orthorhombic FePtNi₃ (Imm2) (with the lattice vectors of FeCoNi₃) was studied in HSE06, where its computed Eg equals 0.00 eV. In3Ga3PAs5 (R3) was studied in HSE06, where its computed Eg equals 0.50 eV. Within revTPSS, La3YIn4 (P4/mmm) is found to have a computed Eg of 0.00 eV. tetragonal Y₄Ir₃Au (P4/mmm) (+3% strain along the [100] axis, no transverse cell relaxation) was studied in PBEsol, where its computed Eg equals 0.00 eV. rhombohedral In₃GaAl₃P₇ (R3m) ((0001) in-plane biaxial strain of -1%) was studied in HSE06, where its computed Eg equals 1.85 eV. orthorhombic In₆AsS₄ (Cmcm) was studied in HSE06, where its computed Eg equals 0.00 eV. Within HSE06, orthorhombic Cu₂GeSe₂Te (Imm2) (remark: doubtful) is found to have a computed Eg of 0.58 eV. CsCa2BiO5 (Immm) was studied in HSE06 (remark: doubtful: two programs disagree under PBEsol), where its computed Eg equals 2.90 eV. Experiment gives unstrained MnAl6 (Cmcm) a band gap of 0 eV (metallic, no gap). Within HSE06, orthorhombic MnAl₆ (Cmcm) (uniaxially strained by -2.25% along [001]) is found to have a computed Eg of 0.00 eV. In experiments on unstrained GaSe (P63/mmc), the band gap is 1.92 eV (powder, diffuse reflectance). Within B3LYP, beta-gallium selenide (P6₃/mmc) (uniaxially strained by -1% along [0001]) is found to have a computed Eg of 2.13 eV. hexagonal BaRh₃Pb₂ (P6/mmm) (with the lattice vectors of BaRh₃Sn₂) was studied in PBEsol, where its computed Eg equals 0.00 eV. Al5As4Sb (R-3m) was studied in MS-B86bl, where its computed Eg equals 0.00 eV. Y2Co5Sb2 (P4/mmm) was studied in PBEsol+DMFT, where its computed Eg equals 0.00 eV. As measured, NbAs (I41md) has a band gap of 0 eV (a metal, no gap). Within r2SCAN, NbAs (I41md) is found to have a computed Eg of 0.00 eV. Nb5V2 (I4/mmm) was studied in optB88-vdW, where its computed Eg equals 0.00 eV. In experiments on unstrained HfN (Fm-3m), the band gap is 0 eV (a metal, no gap). Within PBEsol, hexagonal hafnium nitride (P6̄2m) ((0001) in-plane biaxial strain of +1.5%) is found to have a computed Eg of 0.00 eV.